Crystal	Symmetry	Case	Method	Result	lab value
Ge₂InGa₃S₈	C222, No. 21	fixed Ge₂BiGa₃S₈ cell	PBE	mean distance to the nearest neighbour 2.481 Å; mean distance from the In site to its 6 nearest neighbours 2.670 Å	-
mitrofanovite Pt₃Te₄	R3̄m, No. 166	-	PBE+D3(BJ)	volume 23.0 Å³/atom	volume 23.21 Å³/atom (diffraction)
ZrHf₂C₃	P2₁/m, No. 11	-	MACE-MPA-0 (machine-learned potential)	energy relative to the P2/m order -1.375 meV/atom	-
Ir2PtPdSi4	Pm	+0.8% biaxial strain in the (001) plane	r²SCAN	longest distance from Pt to its first shell of neighbours 2.990 Å; strain normal to the (001) plane -0.675 %	-